Simulation summary

Q: What does DFT-PBEsol give for AlTi (space group P4/nmm) (-1% uniaxial strain along [100])?
A: The density of states within about 0.2 eV of the Fermi energy is 0.915 states/eV per atom, the average Fermi velocity is 2.682 10⁵ m/s, the strain energy Es is 0.976 meV/atom and the uniaxial stress σ (positive in tension) is -1.760 GPa.

Task: estimate the TPSS result for IrLaPb2O6 (space group R-3).
Answer: density of states within about 0.2 eV of the Fermi energy 0.633 states/eV per atom and maximum site-projected spin moment 0.000 μ_B

Q: What does DFT-PBE give for PtGe (space group P63/mmc)?
A: The density of states within about 0.2 eV of the Fermi energy is 0.469 states/eV per atom and the average Fermi velocity is 7.310 10⁵ m/s.

Q: What does DFT-PBE give for PdPtGeSi (space group Pm) (+2% biaxial strain in the (001) plane, other dimensions held)?
A: The density of states within about 0.2 eV of the Fermi energy is 0.251 states/eV per atom.

Task: estimate the DFT-PBE result for FeSbS2Te2 (space group P-6m2).
Answer: density of states within about 0.2 eV of the Fermi energy 0.616 states/eV per atom, spin polarisation near the Fermi level -11.98 % and maximum site-projected spin moment 1.804 μ_B

Task: estimate the DFT (LDA) result for Ti2ZrHf2N5 (space group R3m).
Answer: density of states within about 0.2 eV of the Fermi energy 0.337 states/eV per atom

Q: What does optB86b-vdW give for a sheet of Mo2SeTe3 (+3% biaxial strain in its plane)?
A: The density of states within about 0.2 eV of the Fermi energy is 0.314 states/eV per atom.

Task: estimate the DFT-PBEsol result for Be2TaVC2 (space group P-6m2) (on the lattice of Be2TaVB2).
Answer: density of states within about 0.2 eV of the Fermi energy 0.481 states/eV per atom

Task: estimate the DFT-PBE result for AlMn2Nb (space group Fm-3m) (-0.5% biaxial strain in the (001) plane).
Answer: density of states within about 0.2 eV of the Fermi energy 0.756 states/eV per atom, average Fermi velocity 2.298 10⁵ m/s, spin polarisation near the Fermi level -97.07 %, maximum site-projected spin moment 1.175 μ_B, strain energy Es 0.749 meV/atom and ⟨σ∥⟩ (tension positive) -1.531 GPa

Q: What does DFT-PBE give for YLa3N (space group Pm-3m)?
A: The density of states within about 0.2 eV of the Fermi energy is 1.120 states/eV per atom.

Task: estimate the DFT-PBE result for InAl3N3As (space group P3m1) (on the lattice of InGa3N3As) (remark: doubtful: the k-mesh, or the interpolation on it, may be too coarse).
Answer: density of states within about 0.2 eV of the Fermi energy 0.127 states/eV per atom

Task: estimate the DFT-PBEsol result for FeMnLa2O6 (space group R-3) (-1% uniaxial strain along [0001]) (remark: not the ground state).
Answer: density of states within about 0.2 eV of the Fermi energy 0.330 states/eV per atom, spin polarisation near the Fermi level -99.77 %, maximum site-projected spin moment 3.571 μ_B, strain energy Es 0.889 meV/atom and uniaxial stress σ (positive in tension) -2.221 GPa

Task: estimate the DFT-PBE result for Ag2Nb (space group I4/mmm) (at 9 GPa).
Answer: density of states within about 0.2 eV of the Fermi energy 0.642 states/eV per atom and average Fermi velocity 5.933 10⁵ m/s

Q: What does SCAN give for B20-type MnGe?
A: The density of states within about 0.2 eV of the Fermi energy is 0.372 states/eV per atom, the spin polarisation near the Fermi level is -29.81 % and the maximum site-projected spin moment is 2.318 μ_B.
When it is measured, the ordered moment is 1.83 μB (B20 cubic, for Mn, 10 K, neutron powder diffraction).

Q: What does DFT-PBE give for Cu3AsSe4 (space group I-42m) (-0.75% uniaxial strain along [001])?
A: The density of states within about 0.2 eV of the Fermi energy is 0.346 states/eV per atom.

Q: What does PW91 give for nickeline (NiAs) (space group P63/mmc) (+1% biaxial strain in the (10-10) plane)?
A: The density of states within about 0.2 eV of the Fermi energy is 0.553 states/eV per atom and the average Fermi velocity is 5.507 10⁵ m/s.

Q: What does DFT-PBEsol give for CoAgSnSb (space group Pmn21)?
A: The density of states within about 0.2 eV of the Fermi energy is 0.653 states/eV per atom, the spin polarisation near the Fermi level is -18.90 % and the maximum site-projected spin moment is 0.590 μ_B.

Task: estimate the DFT-PBEsol result for Bi2Sn3 (space group Pn-3m) (+1.5% uniaxial strain along [111]) (remark: doubtful: the k-mesh, or the interpolation on it, may be too coarse).
Answer: density of states within about 0.2 eV of the Fermi energy 0.360 states/eV per atom

Task: estimate the DFT-PBEsol result for rock-salt TiN (space group Fm-3m).
Answer: density of states within about 0.2 eV of the Fermi energy 0.406 states/eV per atom and average Fermi velocity 7.272 10⁵ m/s

Task: estimate the DFT (LDA) result for Al5NiTi2 (space group P2) (at 4 GPa).
Answer: density of states within about 0.2 eV of the Fermi energy 0.576 states/eV per atom

Q: What does optB88-vdW give for TaTiRu2Rh2Co2 (space group Pmmm) (+2.4% biaxial strain in the (001) plane, other dimensions held)?
A: The density of states within about 0.2 eV of the Fermi energy is 1.067 states/eV per atom.

Task: estimate the DFT (LDA) result for WHfSiGe (space group Pmmm).
Answer: density of states within about 0.2 eV of the Fermi energy 0.557 states/eV per atom and average Fermi velocity 5.399 10⁵ m/s

Task: estimate the r²SCAN+rVV10 result for hexagonal Cr2N (+0.75% biaxial strain in the (0001) plane).
Answer: density of states within about 0.2 eV of the Fermi energy 0.957 states/eV per atom

Task: estimate the optB88-vdW result for MoCrN2 (space group P63/mmc).
Answer: density of states within about 0.2 eV of the Fermi energy 0.660 states/eV per atom

Q: What does DFT-PBEsol give for VMoTa2C4 (space group R-3m)?
A: The density of states within about 0.2 eV of the Fermi energy is 0.370 states/eV per atom.

Q: What does DFT-PBE give for Ru (space group Fm-3m)?
A: The density of states within about 0.2 eV of the Fermi energy is 1.099 states/eV per atom, the average Fermi velocity is 6.711 10⁵ m/s, the Voigt–Reuss–Hill shear modulus is 188.5 GPa, the Young's modulus E in the Hill approximation is 470.6 GPa, the single-crystal elastic constant C11 is 478.0 GPa and the single-crystal elastic constant C12 is 227.7 GPa.
Experiment gives Ru (P63/mmc) a shear modulus of 190.9 GPa (single crystal, 295 K) and a Young's modulus of 413.7 GPa (annealed).

Task: estimate the r²SCAN+D3(BJ) result for SnGe (space group F-43m).
Answer: density of states within about 0.2 eV of the Fermi energy 0.014 states/eV per atom

Task: estimate the DFT (LDA) result for SnCuO2 (space group P4mm) (+3% biaxial strain in the (001) plane).
Answer: density of states within about 0.2 eV of the Fermi energy 0.528 states/eV per atom, average Fermi velocity 2.918 10⁵ m/s, strain energy Es 18.13 meV/atom and ⟨σ∥⟩ (tension positive) 6.174 GPa

Task: estimate the DFT-PBEsol result for NiCo2Fe3 (space group Cmmm).
Answer: density of states within about 0.2 eV of the Fermi energy 1.055 states/eV per atom, spin polarisation near the Fermi level -72.75 % and maximum site-projected spin moment 2.740 μ_B

Task: estimate the DFT-PBEsol result for NbWCo6 (space group P-6m2) (+1.2% biaxial strain in the (0001) plane).
Answer: density of states within about 0.2 eV of the Fermi energy 0.978 states/eV per atom, strain energy Es 5.433 meV/atom and ⟨σ∥⟩ (tension positive) 6.487 GPa

Q: What does DFT-PBE give for WHfO4 (space group I-4m2) (at 5 GPa)?
A: The density of states within about 0.2 eV of the Fermi energy is 0.356 states/eV per atom.

Task: estimate the DFT-PBE result for CoRhMoAl (space group Pmmm) (at 7.5 GPa).
Answer: density of states within about 0.2 eV of the Fermi energy 1.255 states/eV per atom, average Fermi velocity 2.738 10⁵ m/s, spin polarisation near the Fermi level 6.36 % and maximum site-projected spin moment 0.392 μ_B